* Mg₂Si in Fm3̄m, no. 225: B3LYP calculated smallest direct gap 3.085 eV; vs experimental value: smallest direct gap = 2.17 eV
* NbKS₂ in P6₃/mmc, no. 194: HSE06@PBE calculated band gap 1.2 eV
* zinc-blende CdTe in F4̄3m, no. 216, -1% biaxial strain in the (110) plane: DFT-PBE hole mass (harmonic mean over directions) 0.170 m_e; vs experimental value: unstrained CdTe (F-43m): hole mass = 0.72 m_e
* zinc-blende SiGe in F-43m: PET-OMat-S (machine-learned potential) volume 22 Å³/atom
* TiTaRu2 in P4/mmm: MACE-MPA-0 (machine-learned potential) bulk modulus 225 GPa
* ZrTiN2 in P-6m2, on the lattice of ZrMoN2: DFT-PBEsol resistivity times mean free path, ρλ (in the basal plane) 16.06 10⁻¹⁶ Ω m², resistivity times mean free path, ρλ (along c) 7.310 10⁻¹⁶ Ω m²
* NbWCSi in P3m1, no. 156: DFT-PBEsol density of states within about 0.2 eV of the Fermi level 0.659 states/eV per atom, mean Fermi velocity 2.970 10⁵ m/s, shear modulus (Hill average) 97.73 GPa, Young's modulus (Hill average) 259.8 GPa, elastic constant C11 321.2 GPa, elastic constant C12 223.8 GPa
* rock-salt LaS in Fm-3m, at 1.5 GPa: DFT-PBEsol volume 24 Å³/atom; vs experimental value: LaS (Fm-3m) at ambient pressure: volume = 24.24 Å³/atom (diffraction)